First-principles data

Al1 B1 Ga2 P4 (space group P3m1, no. 156) by HISS -> calculated widest band gap in the vicinity of the Fermi level 1.878 eV, calculated energy gap between occupied and unoccupied states 1.878 eV
Ba1 N3 W1 (space group C2/m, no. 12), selenium at the nitrogen position (next to 1 N), substitution level 1/18 by LDA -> calculated widest band gap in the vicinity of the Fermi level 0.724 eV, calculated energy gap between occupied and unoccupied states 0.000 eV
Br4 In1 K3 (space group I4/mmm, no. 139) by DD-PBE0 -> calculated widest band gap in the vicinity of the Fermi level 4.333 eV, calculated energy gap between occupied and unoccupied states 4.333 eV
F8 Ga1 In5 (space group I-4, no. 82) by LDA -> calculated widest band gap in the vicinity of the Fermi level 2.300 eV, calculated energy gap between occupied and unoccupied states 2.300 eV
C8 Si7 Ti1 (space group Cm, no. 8), nitrogen at the carbon position (site 6 of 8), substitution level 1/16 by HISS -> calculated widest band gap in the vicinity of the Fermi level 2.146 eV, calculated energy gap between occupied and unoccupied states 0.642 eV, total magnetic moment per cell 1 μ_B, largest single-site spin moment (m_max) 0.372 μ_B
Ge3Si (space group Pmc21), Al substituting for Ge (site 3 of 3), 1 in 24 by HSE06 -> calculated widest band gap in the vicinity of the Fermi level 0.585 eV, calculated energy gap between occupied and unoccupied states 0.000 eV
F6 Ga1 Ni1 Tl1 (space group P312, no. 149) by HSE06 -> calculated widest band gap in the vicinity of the Fermi level 5.971 eV, calculated energy gap between occupied and unoccupied states 5.971 eV, largest single-site spin moment (m_max) 1.802 μ_B
triclinic CuWO4 (space group P-1), Rh substituting for Cu, 1 in 4 by r²SCAN0 (remark: not the ground state; doubtful) -> calculated widest band gap in the vicinity of the Fermi level 1.837 eV, calculated energy gap between occupied and unoccupied states 1.837 eV; vs observed: undoped CuWO4 (P-1): band gap = 2.3 eV
Cl2 K1 Rb1 (space group Fm-3m, no. 225), radium at the rubidium position, substitution level 1/8 by HSE06 -> calculated widest band gap in the vicinity of the Fermi level 5.957 eV, calculated energy gap between occupied and unoccupied states 0.000 eV
wurtzite gallium(III) phosphide (space group P63mc, no. 186), scandium at the gallium position, substitution level 1/18 by HSE06 -> calculated widest band gap in the vicinity of the Fermi level 2.182 eV, calculated energy gap between occupied and unoccupied states 2.182 eV; vs observed: GaP (P63mc): band gap = 2.19 eV (nanostructure, film, 10 K, photoluminescence excitation)
H6 Os1 Sr2 (space group Fm-3m, no. 225), neutral vacant osmium site, 72-atom supercell by r²SCAN -> calculated widest band gap in the vicinity of the Fermi level 2.616 eV, calculated energy gap between occupied and unoccupied states 0.000 eV
KZnP (space group P-6m2), Hg substituting for Zn, 12.5% Hg by mTASK -> calculated widest band gap in the vicinity of the Fermi level 1.998 eV, calculated energy gap between occupied and unoccupied states 1.998 eV
Cd3 Mg2 S8 Zn3 (space group Pm, no. 6), neutral vacant cadmium site (site 1 of 3), 32-atom supercell by r²SCAN+D3(BJ) (remark: doubtful: the moment doesn't fit the electron count, so bands are partly filled on this k-mesh) -> calculated widest band gap in the vicinity of the Fermi level 2.176 eV, calculated energy gap between occupied and unoccupied states 0.000 eV
indium(III) antimonide (space group P3m1, no. 156) by HSE06 -> calculated widest band gap in the vicinity of the Fermi level 0.461 eV, calculated energy gap between occupied and unoccupied states 0.461 eV; vs observed: InSb (zincblende, F-43m): band gap = 0.17 eV (300 K)
Cd3Hg3SeTe5 (space group P3m1) by HSE06 -> calculated widest band gap in the vicinity of the Fermi level 0.303 eV, calculated energy gap between occupied and unoccupied states 0.303 eV
MgS (space group P42/mnm) by HSE06 -> calculated widest band gap in the vicinity of the Fermi level 4.516 eV, calculated energy gap between occupied and unoccupied states 4.516 eV